First-principles data

Compound	Space group	System	lab value	Method	Remark	Result
Ta3Zr3Sb2	Pmm2	-	-	r²SCAN	doubtful: it includes the strain energy of another functional's geometry	formation energy from the elements -0.2 eV per atom
CuTe2Cl	P21/c	-	volume = 27.39 Å³/atom (diffraction)	PET-OMAD-S+D3(BJ) (machine-learned potential)	doubtful: it relaxed to a cell whose proportions differ from the given one's by over 8%	volume per atom 23 Å³/atom
Fe₃P	I-4, No. 82	+0.5% axial strain in the [001] direction	-	GGA-PBEsol	-	average lateral strain -0.166 %
CaTiO₃	P4mm, No. 99	lattice parameters set to PbTiO₃ values	unstrained CaTiO3 (Pnma): band gap = 3.4 eV (single crystal)	HSE	-	calculated band-gap energy 3.9 eV
VReSe₄	P-6m2, No. 187	-	-	PBE+D3(BJ)	-	density of states within about 0.2 eV of the Fermi energy 0.770 states/eV per atom; spin polarisation of the electronic states near the Fermi level -4.28 %; max. atomic spin moment m_s 0.464 Bohr magnetons
FeB-type YNi	Pnma	+1.6% biaxial strain in the (001) plane, other dimensions held	-	GGA-PBEsol	-	mean NN distance 2.662 angstrom; shortest bond length from Y to its first coordination sphere 2.830 angstrom; longest Y–X distance (X = first-shell neighbor) 2.948 angstrom
MnFe₂PdB₂	Cmm2, No. 35	biaxially strained by +2% in the (100) plane	-	GGA-PBEsol	-	magnetic moment per atom 0.8 μB/atom
Al₅B₂P₇	Imm2, No. 44	biaxially strained by +1.5% in the (001) plane	-	GFN1-xTB (tight binding)	-	total energy per atom referenced to zero strain 3.266 meV per atom; mean in-plane stress σ_∥ (positive = tensile) 1.834 GPa
MgGeO₃	R32, No. 155	-	MgGeO3 (ilmenite structure, R-3): longitudinal speed of sound = 7.97 km/s (polycrystal), transverse speed of sound = 4.21 km/s (polycrystal)	GGA-PBE	-	c33 335.0 GPa; c44 92.64 GPa; ν_H 0.263; longitudinal sound speed in the polycrystalline material 7.888 km s⁻¹; aggregate shear-wave velocity V_S 4.476 km s⁻¹; Debye temperature Θ_D from the average sound velocity 687.9 K
PbWS2Se2	P2/m	+1.6% uniaxial strain along [001]	-	rev-vdW-DF2	doubtful	density of states within about 0.2 eV of the Fermi energy 0.355 states/eV per atom
CoCuSn8	C222	-	-	GGA-PBEsol	-	formation energy from the elements -0.1 eV per atom
Hf₂ZrTiO₈	Amm2, No. 38	-	-	GGA-PBEsol	-	calculated band-gap energy 2.8 eV